Computed values

r2SCAN predicts that Hg$_2$BeTe$_3$ [No. 36] has a volume of 30 Å³ per atom.

HSE12 gives a neutral niobium monovacancy in MnCrNb$_2$ [No. 123] (32-atom host supercell) a density of states within about 0.4 eV of the Fermi level of 0.498 states/eV per atom.

vdW-DF3-opt1 predicts that a (110) slab of AuMoV$_2$ [No. 123] (film thickness 8.8 Å) has a density of states within about 0.2 eV of the Fermi level of 1.156 states/eV per atom.

BLYP gives ZnAgCuBr$_4$ [No. 16] an energy of formation of -0.8 eV per atom.

PBEsol gives CuPd$_2$La$_2$ [No. 71] a bulk modulus of 89 GPa.

PBEsol predicts that MoW$_3$V$_3$ [No. 2] has a bulk modulus of 263 GPa.

r²SCAN+D3(BJ) predicts that indium substituting for silicon in V$_2$Si$_2$O$_7$ [No. 12] (sublattice concentration 1/6) (remark: doubtful: it includes the strain energy of another functional's geometry) has a substitution energy of 4.4 eV.

r2SCAN gives SnAg$_2$BeSe$_4$ [No. 82] a calculated widest gap near the Fermi level of 0.873 eV and a calculated gap between filled and empty levels of 0.873 eV.

LDA gives a (100) slab of Al$_2$Ga$_4$AsSb$_5$ [No. 5] (film thickness 19.2 Å) an ionization potential of 4.7 eV.

HSE06 predicts that a neutral native strontium interstitial in InPd$_2$Sr [No. 166] (32-atom host supercell) has a density of states within about 0.4 eV of the Fermi level of 0.402 states/eV per atom.

r2SCAN predicts that a (110) slab of Mo$_8$V [No. 139] (film thickness 13.2 Å) has a density of states within about 0.2 eV of the Fermi level of 0.674 states/eV per atom.

r2SCAN gives a (11$\bar{2}$0) surface slab of CaGe$_2$ (t ≈ 10 Å, outermost Ca atoms replaced with Ba) a calculated band gap of 0.0 eV.

LAK gives a (11$\bar{2}$0) slab of B$_2$PSb [No. 160] (film thickness 3.5 Å) an electron affinity of 4.0 eV.

r2SCAN predicts that WScN$_3$ [No. 11] has a mean electron mass of 0.73 electron masses.

r2SCAN gives a neutral strontium-on-barium antisite in ZnSrBaAs$_2$ [No. 36] (relative to the pure elements, supercell of 30 atoms) a defect formation energy of 0.1 eV.

PET-OMat-S (machine-learned potential) gives Be$_4$Si$_4$SbNAs$_6$ [No. 1] a shear modulus (Hill average) of 53.56 GPa, a Young's modulus (Hill average) of 130.4 GPa, a highest zone-centre vibration of the computed cell of 617.7 cm⁻¹, an energy of mixing from Be2Si2NAs3 and Be2Si2SbAs3 in the C2 structure of 66.56 meV/atom, a Poisson's ratio (Hill average) of 0.218 and a longitudinal speed of sound in a polycrystal of 5.973 km/s.

SevenNet-l3i5 (machine-learned potential) predicts that a neutral In interstitial in Y3Rh4In7 [P-1] (28-atom cell, from the pure elements) has a defect formation energy of 0.7 eV.

PBEsol+DMFT predicts that a (100) slab of Pd$_2$Co$_5$ [No. 12] (film thickness 8.4 Å) has a largest lasting moment of a d shell in the paramagnet of 1.741 μB, a largest instantaneous moment of a d shell of 1.933 μB and a mass enhancement of the quasiparticles of 4.285.

r2SCAN predicts that Nb$_6$TaTi [No. 38] has a lattice constant a of 4.632 Å, a lattice constant b of 6.613 Å and a lattice constant c of 9.342 Å.

r²SCAN+D3(BJ)-ATM predicts that a (001) slab of Mg$_2$GeO$_4$ [No. 70] (film thickness 10.8 Å) has an ionization potential of 7.0 eV.

vdW-DF3-opt1 gives a (11$\bar{2}$0) slab of InBiO$_3$ [No. 161] (film thickness 11.7 Å) (remark: doubtful: it includes the strain energy of another functional's geometry) a surface energy of 1.1 J/m².

PET-OMAD-S (machine-learned potential) predicts that Ag$_5$MgCa [No. 119] has a volume of 19 Å³ per atom.

r²SCAN+SOC gives CuSr$_2$ [No. 62] a density of states within about 0.4 eV of the Fermi level of 0.795 states/eV per atom.

LDA gives gold substituting for tin in 2H-SnS$_2$ [No. 164] (sublattice concentration 1/9) (remark: doubtful: it includes the strain energy of another functional's geometry) a substitution energy of 2.0 eV.

r2SCAN predicts that a neutral magnesium-on-phosphorus antisite (6-fold site) in Mn$_6$MgP$_4$ [No. 187] (33-atom host supercell) has a mean outward shift of the defect site's first shell of neighbours of 0.163 Å and a largest shift of a host atom of 0.223 Å.

HSE06 predicts that Sc4CN [C2/m] (remark: doubtful: it includes the strain energy of another functional's geometry) has an energy of formation of -1.0 eV per atom.

MACE-MPA-0 (machine-learned potential) predicts that a neutral germanium monovacancy (site 4 of 5) in Ge$_5$S$_2$SeTe$_2$ [No. 1] (relative to the pure elements, supercell of 50 atoms) has a defect formation energy of 0.0 eV.

HSE06 predicts that bismuth substituting for magnesium in HgMg$_3$S$_4$ [No. 215] (sublattice concentration 1/12) has a substitution energy of 4.8 eV.

r²SCAN+SOC predicts that InPt$_2$Np$_2$ [No. 127] (remark: not the ground state) has a net moment of 1.4 μB per atom.

HSE06 gives a (111) slab of OsBa$_2$H$_6$ [No. 225] (film thickness 13.8 Å) a surface energy of 0.4 J/m².

r²SCAN+D3(BJ) gives CdI$_2$ [No. 164] a calculated smallest direct gap of 2.878 eV. As measured, CdI2 (P63mc) has a smallest direct gap of 3.8 eV (at an unstated temperature, by optical reflectivity, on a single crystal).

M11-L gives orthorhombic PtSi a density of states within about 0.4 eV of the Fermi level of 0.247 states/eV per atom.